DFT results

When Mg4InSbTe4 (space group Cm) is calculated with HSE06, the calculated bandgap energy is 2.26 eV. We ran r2SCAN on TiSrN2 (space group P4/nmm) and found that its calculated bandgap energy is 1.18 eV. Experimentally, it has a band gap of 1.63 eV (polycrystal, optical absorption edge). When Rb6OSeF2 (space group R-3) is calculated with HSE06, the calculated bandgap energy is 2.01 eV. We ran HSE06 on BaCaY2F10 (space group Cmc21) and found that its calculated bandgap energy is 8.98 eV. We ran r²SCAN+rVV10 on In5SbAs2P2 (space group C2) and found that its calculated bandgap energy is 0.42 eV. When Na2GeSe3 (space group Cmc2_1) is calculated with HSE06, the calculated bandgap energy is 2.64 eV. In the lab, Na2GeSe3 (P21/c) shows a band gap of 2.6 eV (absorption edge in optical transmission). We ran r²SCAN+rVV10 on K3Ti8Sb6Te4 (space group R-3m) and found that its calculated bandgap energy is 0.00 eV. We ran r²SCAN+rVV10 on Cd5Te4S (space group R3m) and found that its calculated bandgap energy is 0.69 eV. When Cd2Be3Se4S (space group Cmc21) is calculated with HSE06, the calculated bandgap energy is 3.27 eV. When InMgSbTe (space group P4_2/m) is calculated with r²SCAN+rVV10, the calculated bandgap energy is 1.45 eV. When SnGa2O4 (space group Ama2) is calculated with HSE06, the calculated bandgap energy is 4.17 eV. When MgCu2SiTe4 (space group Pc) is calculated with HSE06, the calculated bandgap energy is 1.39 eV. When Mn3PdO8·4H2O (space group P-1) is calculated with HSE06, the calculated bandgap energy is 2.79 eV. When ordered CdTe0.75S0.25 (space group I-42m) is calculated with HSE06, the calculated bandgap energy is 1.56 eV. We ran r2SCAN on LiRh5In4 (space group C2/m) and found that its calculated bandgap energy is 0.00 eV. We ran r²SCAN+rVV10 on Lu2Y2C3 (space group I-4) and found that its calculated bandgap energy is 0.73 eV. When Cs5As3O10 (space group P4_12_12) is calculated with DD-r²SCANH with spin-orbit coupling, the calculated bandgap energy is 7.50 eV. When Ca2Hg3CdO6 (space group P63/mcm) is calculated with HSE06, the calculated bandgap energy is 3.19 eV. We ran r²SCAN+D4 on GeBr2 (space group P-3m1) and found that its calculated bandgap energy is 2.48 eV. We ran r²SCANh on MgAgGe22O46 (space group P-1) and found that its calculated bandgap energy is 1.96 eV. When Nb4Ti2Ba4O13 (space group Fmm2) is calculated with r2SCAN, the calculated bandgap energy is 0.00 eV. We ran r²SCAN+rVV10 on HgBe6H12 (space group R-3) and found that its calculated bandgap energy is 4.09 eV. We ran HSE06 on Ag2Ga3AlO6(OH)2 (space group Pm) and found that its calculated bandgap energy is 3.11 eV. We ran r²SCAN+rVV10 on CdLiKTe2 (space group Cmc2_1) and found that its calculated bandgap energy is 1.91 eV. When Ba7O5(O2)2 (space group P-1) is calculated with r2SCAN, the calculated bandgap energy is 2.62 eV. We ran HSE06 on Mg7Ge9O24 (space group P2) and found that its calculated bandgap energy is 3.04 eV. We ran HSE06 with spin-orbit coupling on Al2CO (space group I-42d) and found that its calculated bandgap energy is 2.83 eV. When NaCu2ScSi2Se6 (space group C2) is calculated with HSE06, the calculated bandgap energy is 2.56 eV. When ordered In0.8Al0.2As (space group I-4) is calculated with DD-r²SCANH with spin-orbit coupling, the calculated bandgap energy is 0.81 eV. We ran HSE06 on H6Si2C2O3 (space group C2) and found that its calculated bandgap energy is 7.18 eV. We ran HSE06 on Sc2Ca9O12 (space group P-3m1) and found that its calculated bandgap energy is 5.45 eV. We ran HSE06 on Be4BCl3F8 (space group Amm2) and found that its calculated bandgap energy is 6.06 eV.